TPSS run on NaTl2NbSe4 (sodium thallium niobium selenide) (I-42m) finished: volume per atom = 29.6 Å³ per atom
PET-OMat-S (machine-learned potential) run on Sr2YS3 (P-3m1) (remark: without LO-TO splitting) finished: highest-frequency Γ mode without LO–TO splitting = 265 cm⁻¹
LDA run on Mg1 Pb3 S2 Se2 (R-3m) (remark: doubtful: the gap is so narrow that the bands may be crossed or inverted) finished: calculated electronic band gap = 0.09 eV
BEEF-vdW run on Pb2S3 (lead sulfide) (R-3m), on the lattice of Sn2S3 finished: calculated electronic band gap = 0.00 eV
PET-OMAD-S (machine-learned potential) run on intermetallic MgCaScIn (F-43m) finished: bulk elastic modulus = 45 GPa
HSEsol+SOC run on Ca3 Ge1 O1 (Imma) finished: volume per atom = 20.4 Å³ per atom; vs measured: Ca3 Ge1 O1 (Pm-3m): volume = 21.14 Å³/atom (diffraction)
HSE06+D3(BJ) run on H1 Se1 Tl1 (P-1) (remark: without LO-TO splitting) finished: highest-frequency Γ mode without LO–TO splitting = 4264 cm⁻¹
HSEsol run on intermetallic Ru2Co2PtNi (P4/mmm) finished: volume per atom = 12.7 Å³ per atom
SG4 run on Au2Pd2SnSb (R3m) finished: density of states N(E) averaged over approximately E_F ± 0.2 eV = 0.396 states/eV per atom
r2SCAN run on MgHg2Zn2Te5 (I-4m2) finished: harmonic mean of the directional hole effective masses = 0.191 m0
r2SCAN run on L11 PdPt finished: bulk resistivity × MFP, basal plane = 4.294 10⁻¹⁶ Ω m², c-axis resistivity–mean free path product = 5.053 10⁻¹⁶ Ω m²
PBEsol run on Ga1 Ge2 Nb4 Sb4 Si1 (I-42m) finished: density of states N(E) averaged over approximately E_F ± 0.4 eV = 0.275 states/eV per atom, G_Hill = 101.9 GPa, isotropic Young's modulus in the Voigt–Reuss–Hill (VRH) scheme = 246.1 GPa, maximum zone-centre phonon frequency ω_max of the modelled cell = 325.2 cm⁻¹, enthalpy of mixing ΔH_mix from the P-4m2 end members GeNb2SiSb2 and GeNb2GaSb2 = -9.957 meV/atom, ν_H = 0.208
r²SCAN+D3(BJ) run on CdI2-type SiS2 (P-3m1) finished: unit-cell parameter a = 3.272 Å, cell length c = 5.837 Å, theoretical density = 2.829 g cm⁻³, mean nearest-neighbour distance = 2.299 Å, d_min(S–first shell) = 2.299 Å, longest S–neighbour distance in the first coordination sphere = 2.299 Å; vs measured: SiS2 (orthorhombic, Ibam): density = 2.04 g/cm³
HSE06 run on intermetallic FePtAl2 (P4/mmm) finished: bulk elastic modulus = 207 GPa
optB88-vdW run on intermetallic Fe2Co3Sn (P-3m1), on the lattice of Fe2Co3Ge finished: density of states N(E) averaged over approximately E_F ± 0.2 eV = 1.229 states/eV per atom, degree of spin polarisation around E_F = -70.16 %, largest on-site spin moment = 2.665 μ_B
PET-OMat-S (machine-learned potential) run on CrAgTe4 (P2/m) (remark: not the ground state) finished: volume per atom = 28.5 Å³ per atom
LDA run on MgS (magnesium sulphide) (P4_2/mnm), +2% biaxial strain in the (110) plane, other dimensions held finished: calculated electronic band gap = 2.94 eV
PBEsol run on ordered Ti3Al0.5Ga0.5C (Fm-3m) finished: volume per atom = 14.1 Å³ per atom
rev-vdW-DF2 run on intermetallic AgNiIn2Bi2 (F222) finished: density of states N(E) averaged over approximately E_F ± 0.2 eV = 0.487 states/eV per atom
PBEsol run on ordered NiAl0.5Ga0.5 (P4/mmm), on the lattice of Pd2AlGa finished: density of states N(E) averaged over approximately E_F ± 0.2 eV = 0.514 states/eV per atom, avg. Fermi velocity v_F = 6.009 10⁵ m/s, largest on-site spin moment = 0.000 μ_B
HSE06 run on La2Ru4ZnSi3 (lanthanum ruthenium zinc silicide) (P-4m2) finished: density of states N(E) averaged over approximately E_F ± 0.2 eV = 0.314 states/eV per atom
r2SCAN run on SrCaAuP (strontium calcium gold phosphide) (F-43m) finished: calculated electronic band gap = 0.72 eV
r²SCAN+SOC run on LiFeF6 (P312) finished: magnetic moment = 0.37 μB/atom
LDA run on ordered Ba0.5Sr0.5Au2O2 (I-4m2) finished: average electron effective mass = 0.12 m0
SG4 run on Rb2SnCl6 (R-3) finished: average electronic part of the relative permittivity = 2.916, orientationally averaged refractive index in the long-wavelength limit = 1.708; vs measured: Rb2SnCl6 (Fm-3m): refractive index = 1.658 (at 589 nm)
GW (G₀W₀@HSE06) run on O6 S1 Te1 (R-3) finished: calculated electronic band gap = 3.80 eV
r2SCAN run on LiRuAs2O6 (R3) (remark: not the ground state; doubtful) finished: lowest zone-center optical phonon frequency (negative if imaginary) = 39.46 cm⁻¹
r2SCAN run on tetragonal strontium hafnium oxide (I4/mcm), +1% biaxial strain in the (001) plane finished: lattice strain Δd/d_0 of the (001) planes = -0.487 %
r2SCAN run on Cs2AuH (cesium gold hydride) (R-3m) finished: average electron effective mass = 0.40 m0
r2SCAN run on intermetallic TiPd2Zn (I4/mmm) finished: density of states N(E) averaged over approximately E_F ± 0.4 eV = 0.719 states/eV per atom
PBEsol run on PtAg3 (Pm-3m), at 4 GPa finished: lowest zone-center optical phonon frequency (negative if imaginary) = 124.6 cm⁻¹
HSEsol run on ordered In0.75Ga0.25Te0.5S0.5 (Cm) finished: calculated electronic band gap = 1.20 eV